Formula  Space group  System  Theory  Result  lab value
(100) Zn<sub>5</sub>S<sub>2</sub>SeTe<sub>2</sub> surface  I-4m2, no. 119  8.1 Å thick layer  HSE06  calculated E<sub>g</sub>^dir 2.321 eV  -
Ba2GeO4  I4/mmm  (001) surface, 12.9 Å film  HSEsol  calculated E<sub>g</sub>^dir 3.492 eV  -
(001) BaNCOI surface  Pnma, no. 62  5.9 Å thick layer  HSE06  calculated E<sub>g</sub>^dir 5.290 eV  -
pyrite platinum pernitride  -  -  HLE17  calculated E<sub>g</sub>^dir 1.361 eV  -
(010) HgAg<sub>2</sub>GeS<sub>3</sub>Te surface  Cm, no. 8  4.0 Å thick layer  r²SCAN+D3(BJ)  calculated E<sub>g</sub>^dir 1.948 eV  -
MoWS<sub>3</sub>Se  C2/m, no. 12  two-dimensional (2D) nanosheet, number of layers: 1  vdW-DF-cx  calculated E<sub>g</sub>^dir 1.635 eV  -
CuInTe<sub>2</sub> (copper indium telluride)  Pmn2<sub>1</sub>, no. 31  -  HISS+SOC  calculated E<sub>g</sub>^dir 0.488 eV; harmonic average of the effective mass of holes over crystal directions 0.161 m_0  CuInTe2 (chalcopyrite, I-42d): band gap 0.95 eV (298 K); CuInTe2 (I-42d): hole mass 0.78 m_e (single crystal, density-of-states mass from hole concentration against temperature)
TaSe<sub>2</sub>H  R3m, no. 160  two-dimensional (2D) nanosheet, 3 ML  HSE12s  calculated E<sub>g</sub>^dir 2.843 eV  -
(100) Ca<sub>2</sub>GeP<sub>2</sub> surface  Cmc2<sub>1</sub>, no. 36  7.6 Å thick layer  HSE06  calculated E<sub>g</sub>^dir 1.003 eV  -
YTaO<sub>4</sub> (yttrium tantalate)  I4<sub>1</sub>md, no. 109  (110) facet, 7.3 Å thick layer  HSE06  calculated E<sub>g</sub>^dir 5.280 eV  bulk YTaO4 (C2/c): band gap 5.0 eV (transmittance)
(0001) corundum-type gallium oxide surface  -  9.0 Å thick layer  HSE06@PBE  calculated E<sub>g</sub>^dir 4.632 eV  bulk Ga2O3 (α (corundum), R-3c): smallest direct gap 5.3 eV
CoCl<sub>3</sub> (cobalt(III) chloride)  P-31m, no. 162  two-dimensional (2D) nanosheet, number of layers: 1  HISS  calculated E<sub>g</sub>^dir 4.161 eV  -
Sr5Se4Te  I4/m  (100) surface, 14.9 Å film  PBEsol+D3(BJ)  calculated E<sub>g</sub>^dir 2.397 eV  -
Bi<sub>4</sub>Sc<sub>2</sub>Ba<sub>3</sub>  C2/m, no. 12  -  r²SCAN  calculated E<sub>g</sub>^dir 0.729 eV  -
BaPbF6  R-3  -  r²SCAN  calculated E<sub>g</sub>^dir 3.921 eV  -
In<sub>2</sub>S<sub>3</sub> (indium sulfide)  Fddd, no. 70  -  mBEEF  calculated E<sub>g</sub>^dir 1.524 eV  In2S3 (β, I41/amd): smallest direct gap 2.03 eV (300 K, optical)
La<sub>2</sub>NSeF  C2/m, no. 12  -  HSE06  calculated E<sub>g</sub>^dir 3.267 eV  -
In2Te  P-3m1  (0001) surface, 5.5 Å film  HSE06  calculated E<sub>g</sub>^dir 1.688 eV  -
SnAlBaH  -  (11-20) slab, around 11 Å in thickness, indices relative to the ordered structure's axes, outermost H exchanged for F  HSE06  calculated E<sub>g</sub>^dir 0.935 eV  -
(010) baddeleyite-type titanium dioxide surface  P2<sub>1</sub>/c, no. 14  7.3 Å thick layer  HSE06  calculated E<sub>g</sub>^dir 3.404 eV  bulk TiO2 (anatase, I41/amd): smallest direct gap 3.98 eV (experiment quoted from earlier work)
(100) InYSe<sub>3</sub> surface  P2<sub>1</sub>/m, no. 11  20.9 Å thick layer  HSE06  calculated E<sub>g</sub>^dir 2.481 eV  -
MgTe (magnesium telluride)  -  (010) slab, thickness ~14 Å, Se replacing the outermost Te atoms  r²SCAN  calculated E<sub>g</sub>^dir 2.675 eV  -
(110) zinc blende beryllium oxide surface  -  10.8 Å thick layer  r²SCAN  calculated E<sub>g</sub>^dir 6.541 eV  bulk BeO (P63mc): band gap 10.59 eV (ground-state structure, not zinc-blende; at Γ)
(10-10) Al<sub>2</sub>InP<sub>2</sub>As surface  P6<sub>3</sub>mc, no. 186  10.4 Å thick layer  HSE06  calculated E<sub>g</sub>^dir 1.619 eV  -